Simulation summary

compound; space group; system; functional; remark; result; expt.
SnSi2Ge5; P-42m, tetragonal; -; LAK; doubtful: it includes the strain energy of another functional's geometry; E_mix (ref. Si3Ge5 and Sn3Ge5, both P-43m) 39.94 meV per atom; -
Mg3Sn; P6_3/mmc, hexagonal; -; MACE-MPA-0 (machine-learned potential); -; incompressibility 42 GPa; -
MgSiO3; -; (100) slab, thickness ≈ 12 Å, indices referred to the ordered cell; HSEsol; -; calculated lowest direct band-gap energy E_dir 6.485 eV; -
CaSiGe; R3m, rhombohedral; (11-20) facet, thickness t = 9.7 Å; r2SCAN; doubtful: the gap is so narrow that the bands may be crossed or inverted; calculated band-gap energy 0.09 eV; -
Pt2Ni3; C2/m; -; PBE; -; "a-axis length 8.253 Å; cell length b 3.738 Å; c-axis length 5.851 Å"; -
La2ScAlO6; R-3, rhombohedral; -; HSE06; -; "calculated largest energy gap near the Fermi level 6.191 eV; calculated energy separation between the highest filled and lowest empty states 6.191 eV"; -
La3YN4; Pm-3m, cubic; -; LDA; doubtful: it includes the strain energy of another functional's geometry; E_mix (ref. LaN and YN, both Fm-3m) 63.61 meV per atom; -
Y3FeCu; P6_3/m, hexagonal; -; MACE-MPA-0 (machine-learned potential); -; E_f 0.02 eV per atom; -
Mg2Sb3; P-3m1, trigonal; (11-20) facet, thickness t = 4.8 Å; PBE+D3(BJ); -; calculated band-gap energy 0.00 eV; -
VMoS2Te2; P-6m2, hexagonal; As_S center, dopant: As, 25%; r2SCAN; doubtful; "DOS within ~0.4 eV of EF 0.503 states/eV per atom; spin polarization near the Fermi level -3.23 %"; -
CeOs4P12; Im-3, cubic; -; LDA; -; a-axis length 8.035 Å; a = 8.063 Å (X-ray diffraction)
K4AgAuSb2; C2/m, monoclinic; -; PET-MAD-S 1.6 (machine-learned potential); -; V/N 34.0 A^3/atom; -